First-principles data

defect chalcopyrite MnGa2S4 / r2SCAN meta-GGA / volume per atom: 21.9 Å3/atom [measured: MnGa2S4 (C2/c): volume = 20.77 Å³/atom (diffraction)]
LiNbF6 (R-3), (10-14) surface, ending in half a plane of F over half a plane of F and LiNbF2, from the bulk band edges / HSE06 hybrid DFT / EA: 4.39 eV
La3BeAlS7(10-10) surface (P6_3), a half layer of Al termination above S / r2SCAN meta-GGA / tensile surface stress τ averaged over in-plane directions: 0.0 N/m
CsOH·3H2O (P2_1/c), native cesium interstitial / HSE06 hybrid DFT / ε(+/0) − E_v: 6.39 eV / E_c − ε(+/0): 0.12 eV
C18H32MnN2O8P2 (P-1), (111) surface, ending in half a plane of H over H, from the bulk band edges / r2SCAN+rVV10 / IP: 3.88 eV
MgZn7Se8 (F-43m), Li on Mg's site / DD-RSH-CAM (remark: further charges may be stable) / ε(+/-) − E_v: 0.38 eV / E_c − ε(+/-): 2.78 eV
Sr4Ti4O11 (Amm2), (100) surface, ending in Sr2O over O and, on the other side, ending in O over Ti2O3 / r2SCAN meta-GGA / average surface energy of the two slab faces: 1.15 J/m^2 / average isotropic surface stress (positive = tensile): 1.7 N/m
florenskyite (TiFeP) / r2SCAN meta-GGA / total magnetic moment per atom: 0.00 μB per atom
LaYRu (I4mm) / r2SCAN+rVV10 / E_form: -0.22 eV atom⁻¹
beta-Si3N4 (P63/m), Si on N's site next to Ti on Si's site / HSE06 hybrid DFT (remark: some electrons of Si_N–Ti_Si(-4) may be the host's own; Si_N–Ti_Si(-4) may not be converged; shallow levels aren't counted) / most negative thermodynamically stable charge state: -4 e
Ca9CdO10 (C2/m), cobalt incorporated on the cadmium sublattice / r2SCAN with HSE06 band edges (remark: further charges may be stable) / full width at half maximum of the emission band at room temperature for electron capture at charge +1: 0.69 eV
Sr3BCNCl2(101) surface (Pnma), a half layer of Sr termination above C, a half layer of Sr and Cl / r2SCAN meta-GGA / empty surface state depth below E_C: 0.52 eV / tensile surface stress τ averaged over in-plane directions: 0.8 N/m
ZnAlON (Pmc2_1), sulfur incorporated on the nitrogen sublattice / HSE06 hybrid DFT / ε(+/0) − E_v: 3.40 eV / E_c − ε(+/0): 0.05 eV
β-Ga2O3 (C2/m), Mg on Ga's site next to S on O's site / r2SCAN meta-GGA / metastable ε(3+/2+) − E_v: 1.47 eV / metastable ε(2+/+) − E_v: 0.11 eV / metastable ε(+/0) − E_v: 1.28 eV / metastable ε(0/-) − E_v: 0.96 eV
Mg3ZnO4 (P-43m), (211) surface, ending in half a plane of Mg2O2 over MgZnO2, from the bulk band edges / HSE06 hybrid DFT / EA: 2.49 eV
Co0.492Al0.508 (Fm-3m), disordered solid solution / r2SCAN meta-GGA (remark: The cell didn't keep the structure that is given, since it was strained by 26%, so its values are those of a distorted form) / volume per atom: 12.4 Å3/atom
thortveitite-type Mn2V2O7(110) surface, O termination above O and Mn, from the bulk band edges / r2SCAN+U / EA: 4.86 eV [measured: Mn2V2O7 (phase not stated): electron affinity = 3.9 eV (film, n-type, undoped, UPS and optical gap)]
hexagonal WSi2(10-10) surface (P6_222), a half layer of W termination above 2 Si / r2SCAN meta-GGA / outward relaxation of surface W atoms relative to the slab center: -0.28 angstrom
zircon-type HfSiO4, fluorine incorporated on the oxygen sublattice complexed with silicon on the hafnium site / r2SCAN meta-GGA / association energy ((F_O–Si_Hf)[2+] formed from F_O[+] + Si_Hf[+], positive means attraction): 0.71 eV / association energy ((F_O–Si_Hf)[+] formed from F_O[+] + Si_Hf[0], positive means attraction): 0.94 eV / association energy ((F_O–Si_Hf)[0] formed from F_O[+] + Si_Hf[-], positive means attraction): 1.55 eV / association energy ((F_O–Si_Hf)[-] formed from F_O[+] + Si_Hf[2-], positive means attraction): 1.90 eV
YAg2GaS4 (P1), hydrogen at an interstitial site / HSE06 hybrid DFT / ε(+/-) − E_v: 1.36 eV / E_c − ε(+/-): 0.40 eV
NpMn2Si2 (I4/mmm) / r2SCAN meta-GGA / total magnetic moment per atom: 0.00 μB per atom
V0.5Ir0.5O2 (P4_2/mnm), disordered solid solution / r2SCAN+U / E_form: -1.74 eV atom⁻¹
Al4V2O9(0001) surface (P-3c1), V termination above 3 O, from the bulk band edges / r2SCAN+U / IP: 4.08 eV
BiTa3O9 (P2_1/m), missing oxygen atom, Wyckoff 2e, fractional coordinates (0.09, 0.25, 0.98), defect formation energy minimized over allowed chemical potentials / r2SCAN with HSE06 band edges (remark: further charges may be stable; By its imaginary polar vibration the perfect crystal would distort at 0 K, and these numbers are for the undistorted form) / defect formation energy with E_F halfway between the VBM and CBM: -0.16 eV
CdZnSe2(10-12) surface (P3m1), a half layer of Zn termination above Se, from the bulk band edges / HSE06 hybrid DFT / IP: 6.40 eV
MgSi0.375Ge0.625N2 (Pna21), random alloy / HSE06 hybrid DFT / calculated band gap with SOC: 4.75 eV / calculated direct gap E_g^dir: 4.76 eV / calculated bowing constant of the band gap: 0.33 eV
2H-MoS2 (P6_3/mmc), carbon incorporated on the sulfur sublattice complexed with tungsten incorporated on the molybdenum sublattice / r2SCAN meta-GGA / ε(0/-) − E_v: 0.38 eV
Sr3SiO (Pnma), O on Si's site / DD-RSH-CAM (remark: further charges may be stable) / ε(+/0) − E_v: 0.30 eV / E_c − ε(+/0): 0.35 eV
Sc2GeTe4 (C2/m), Sc on Ge's site / r2SCAN+rVV10 with HSE06 band edges / ε(+/0) − E_v: 0.80 eV / E_c − ε(+/0): 0.00 eV
BaZnS2(101) surface (Pnma), Ba termination above Zn, from the bulk band edges / r2SCAN+rVV10 / EA: 2.70 eV
Zn2Ti3O8 (P4_332), aluminum incorporated on the zinc sublattice, Δμ at the growth limit of lowest defect ΔH_f / r2SCAN with HSE06 band edges (remark: further charges may be stable) / ΔE_f(q = +1) with the Fermi energy at the VBM: -3.20 eV / ΔE_f(q = 0) with the Fermi energy at the VBM: 0.82 eV
CuAu-I ordered InGaAs2 (P-4m2), S on As's site next to S on As's site, an ordered alloy / r2SCAN meta-GGA / lowest obtained energy ΔE_min at 5.87 Å defect spacing and charge +2, measured from the closest-pair configuration: -0.07 eV / lowest obtained energy ΔE_min at 5.92 Å defect spacing and charge +2, measured from the closest-pair configuration: -0.07 eV